First-principles data

| Formula | Space group | Functional | Result | measured |
|---|---|---|---|---|
| Sc6Mn2Ag | Immm, #71 | r²SCAN | shortest Mn–Mn bond length 2.44 Å; NN Sc–Mn separation 2.65 Å; NN Sc–Ag separation 2.92 Å | - |
| FeRuIrAl | F-43m, #216 | r²SCAN | bare plasma frequency ωpl 4.67 eV; rms electron group velocity at EF 5.19 ×10⁵ m/s; ρλ 12.8 ×10⁻¹⁶ Ω m²; current spin polarization 78 % | - |
| In4Se | I4/m, #87 | r2SCAN+rVV10 | bare plasma frequency ωpl 6.20 eV; rms electron group velocity at EF 9.90 ×10⁵ m/s; ρλ 13.4 ×10⁻¹⁶ Ω m²; lowest plasma frequency ωp 5.74 eV; largest intraband plasma frequency 7.04 eV; ρ × λ (best axis) 10.7 ×10⁻¹⁶ Ω m² | - |
| Sr2LaV3O9 | C2/m, #12 | r2SCAN+U | theoretical min. direct gap 0.46 eV | - |
| Y2Ni2Ga | C2/c | r²SCAN | Ga 4p PDOS per atom integrated over occupied states 2.6; gallium 4p band centre (filled states only, Fermi level at zero) -2.56 eV | - |
| Tl2PbI2Br2 | I4/mmm | r2SCAN+rVV10 | theoretical band-gap energy 2.28 eV | - |
| CaNi12B6 | R-3m, #166 | r²SCAN | V/N 9.9 Å³/atom | volume = 10.22 Å³/atom (diffraction) |
| Li2InSn | Pmmn, #59 | r²SCAN | spectral width of the indefinite-permittivity range 0.00 eV; ⟨ε2^inter⟩ (800–2500 nm) 43 | - |
| Cs2CdI3Br | Immm, #71 | r2SCAN+rVV10 shifted to the HSE06 gap | RI at 589 nm (along a) 1.94; index of refraction for b-polarized light (589 nm) 2.01; index of refraction for c-polarized light (589 nm) 2.01 | - |
| Ti2VSe4 | Cm, #8 | r²SCAN | G 43.0 GPa; Young's modulus of elasticity 106 GPa; transverse contraction ratio 0.23; theoretical density 5.46 g cm⁻³; bulk modulus of elasticity 66.3 GPa; elastic anisotropy (universal index) 0.26 | - |
| AgZn4Al | F-43m, #216 | r²SCAN | ε2^inter(3 eV) 10; ε2^inter(5 eV) 2.6 | - |
| MgIr3 | Imm2, #44 | r²SCAN | Ir 5d PDOS per atom integrated over occupied states 8.0; iridium 5d band centre (filled states only, Fermi level at zero) -3.46 eV | - |
| LaGdO2Te | I4mm, #107 | r²SCAN | tellurium electric field gradient (Vzz) -0.64 ×10²¹ V/m²; Te quadrupolar asymmetry parameter ηQ 0.00 | - |
| WMoSe4 | P-3m1, #164 | HSE | theoretical band-gap energy 1.38 eV | Mo0.5W0.5Se2 (monolayer, P63/mmc): optical gap = 1.57 eV (monolayer, 300 K, photoluminescence) |
| K2Ag2SnTe4 | Fmm2, #42 | r2SCAN+rVV10 | electron band mass 0.38 m_e | - |
| Rb2CaPbSb2 | Ibam, #72 | r2SCAN+rVV10 | Bader volume averaged over Rb sites 33.8 Å³; Bader volume averaged over Ca sites 16.8 Å³; Bader volume averaged over Pb sites 34.0 Å³; Bader volume averaged over Sb sites 60.6 Å³ | - |